Computed values

When Pd5Ca [No. 191] (+0.8% biaxial strain in the (0001) plane) is calculated with SevenNet-0 (machine-learned potential), the mean atomic volume is 18.7 Å³/atom. In experiments on unstrained Pd5Ca (P6/mmm), the volume is 16.15 Å³/atom (diffraction).
When TaSi3C2Ge2 [No. 156] is calculated with PBE, the mean atomic volume is 14.5 Å³/atom.
We ran PBEsol on AuAgTe [No. 63] and found that its mean atomic volume is 24.5 Å³/atom.
When Pb2TaScGe2 [No. 5] (+4.5% biaxial strain in the (100) plane) is calculated with CHGNet 0.3.0 (machine-learned potential), the mean atomic volume is 22.7 Å³/atom.
We ran PBE on WP [P63mc] and found that its mean atomic volume is 16.4 Å³/atom. As measured, WP (Pnma) has a volume of 14.39 Å³/atom (diffraction).
We ran PET-MAD-S 1.6 (machine-learned potential) on Zn3S2Se [No. 8] and found that its mean atomic volume is 20.6 Å³/atom.
We ran PET-MAD-S 1.6+D3(BJ) (machine-learned potential) on HgGeSe2 [No. 31] (+1.2% biaxial strain in the (001) plane) (remark: doubtful: it relaxed to a cell whose proportions differ from the given one's by over 8%) and found that its mean atomic volume is 25.2 Å³/atom.
We ran GFN1-xTB (tight binding) on wurtzite boron arsenide and found that its mean atomic volume is 13.1 Å³/atom. Experimentally, BAs (F-43m) has a volume of 13.63 Å³/atom (diffraction).